{"formula": "orthorhombic Nb2NiSi2", "sg": "Immm, No. 71", "xc": "r²SCAN", "imaginary part of the dielectric constant due to interband transitions at 3 eV": 16, "imaginary part of the dielectric constant due to interband transitions at 5 eV": 9.7}
{"formula": "monoclinic Na2SrHfS4", "sg": "P2/m, No. 10", "xc": "r²SCAN", "energy above the convex hull [meV atom⁻¹]": 76, "cohesive energy of the solid [eV/atom]": 4.60, "ρ_calc [g/cc]": 4.02, "DFT+SOC formation energy [eV/atom]": -1.829}
{"formula": "orthorhombic Zr6NbPd5", "sg": "Immm, No. 71", "xc": "r²SCAN", "real permittivity ε′ at 633 nm": -8.2, "imaginary relative permittivity (2nk) at 633 nm": 15}
{"formula": "tetragonal Zr3Mn2In", "sg": "P4/mmm, No. 123", "xc": "r²SCAN", "shortest Zr–Mn distance [Å]": 2.93, "shortest In–In distance [Å]": 3.12}
{"formula": "trigonal Fr3CmSb2O6", "sg": "P-3m1, No. 164", "xc": "r²SCAN", "energy above the convex hull [meV atom⁻¹]": 0.0, "ρ_calc [g/cc]": 7.27, "total moment μ_tot [μB per formula unit]": 0.00, "DFT+SOC formation energy [eV/atom]": -2.000}
{"formula": "cubic ordered Mg0.5Cd0.5Cr2O4", "sg": "F-43m, No. 216", "xc": "r2SCAN+U", "theoretical Eg [eV]": 2.88}
{"formula": "orthorhombic BaFe2(P2O7)F2", "sg": "Pmmn, No. 59", "xc": "r2SCAN+U", "electron density-of-states effective mass [m0]": 8.3, "conduction-band effective DOS at 300 K [per cm³]": 6e+20, "CB1–CB2 separation within the CBM spin channel [eV]": 0.00, "DOS effective mass m*_DOS (holes) [m0]": 34, "Nv at 300 K [per cm³]": 5e+21, "VB1–VB2 splitting in the spin channel of the VBM [eV]": 0.00}
{"formula": "monoclinic palladium ditelluride", "sg": "C2/m, No. 12", "xc": "HSE", "theoretical Eg [eV]": 0.00, "observed": "PdTe2 (P-3m1): band gap = 0 eV (a metal, no gap)"}